r2SCAN+rVV10 run on H2SiCO (Pnma, orthorhombic) finished: calculated band gap = 5.1 eV
r2SCAN+rVV10 run on RbClO4 (P-3m1, trigonal) finished: volume = 20 Å³/atom; vs expt.: RbClO4 (Pnma): volume 16.82 Å³/atom (diffraction)
DFT (r2SCAN) run on YHgHf2N2 (P6_3/mmc, hexagonal), (10-12) surface finished: surface energy = 1.7 J/m2
HSEsol run on Mg3Sc2GeS4 (Cm) finished: energy of formation = -1.5 eV/atom
r2SCAN+DMFT at 600 K, paramagnetic run on V2SiO4 (Fd-3m, cubic), double counting: following, kelvin: 600 finished: paramagnet's gap by DMFT = 2.6 eV, paramagnet's largest lasting local moment along one axis by DMFT = 2.87 μB, largest instantaneous local moment along one axis by DMFT = 2.95 μB
DFT (r2SCAN) run on NiRu3 (P6_3/mmc, hexagonal) finished: density = 11.75 g/cm³, energy above competing phases = 119 meV/atom, cohesive energy = 5.75 eV/atom, states at Fermi level = 1.08 per eV per atom
r2SCAN+rVV10 run on AgCoTe4 (P2_1/c, monoclinic), (100) surface finished: surface energy = 0.5 J/m2
DFT (LDA) run on W35C37 (Cm, monoclinic) finished: bulk modulus = 409 GPa
r2SCAN+rVV10 run on CsLa3TeSe2 (P4/nmm) finished: energy of formation = -1.8 eV/atom
DFT (r2SCAN) run on Y2MgCu2 (P4/mbm), (201) surface finished: surface energy = 1.1 J/m2
DFT (r2SCAN) run on InPaO4 (C2/c, monoclinic), neutral oxygen vacancy defect (VO) finished: change of the net moment by a vacancy = 0.00 μB
r2SCAN+rVV10 run on GeSi13C14 (Pmm2, orthorhombic) finished: volume = 10 Å³/atom
HSE06+D3 run on PbO (P4/ncc, tetragonal) finished: energy of formation = -1.0 eV/atom; vs expt.: PbO (litharge, P4/nmm): formation enthalpy -217.3 kJ/mol (298 K)
r2SCAN+rVV10 run on ordered RuSe1.5S0.5 (P2_1, monoclinic) finished: bulk modulus = 162 GPa
DFT (r2SCAN) run on Pb2ScHf6N6 (P-3m1, trigonal) finished: density = 12.10 g/cm³, energy above competing phases = 53 meV/atom, cohesive energy = 6.66 eV/atom, states at Fermi level = 0.32 per eV per atom
DFT-PBEsol run on Y2Ni2In (Cmmm, orthorhombic) finished: net moment = 0.0 μB/atom
r2SCAN+rVV10 run on CuNb7S16 (P2/c, monoclinic) finished: volume = 19 Å³/atom
DFT (r2SCAN) run on Ni20Sn2GeB6 (Fm-3m, cubic) finished: energy of formation = -0.3 eV/atom
DFT (r2SCAN) run on MnAu5In (Cm, monoclinic), (112) surface finished: surface energy = 0.8 J/m2
r2SCAN+rVV10 run on CaPdO2 (P4/mmm, tetragonal) finished: shear modulus = 60 GPa, Young's modulus = 156 GPa
DFT (r2SCAN) run on BaTi3O7 (P-1, triclinic) finished: net moment = 0.0 μB/atom
DFT (r2SCAN) run on Ba4Sb2O (I4mm) finished: shear modulus = 21 GPa, Young's modulus = 52 GPa
r2SCAN+rVV10 run on SO3 (P2_1/c, monoclinic) finished: calculated band gap = 6.1 eV
DFT (r2SCAN) run on HfTa (Cmmm) finished: shear modulus = 35 GPa, Young's modulus = 96 GPa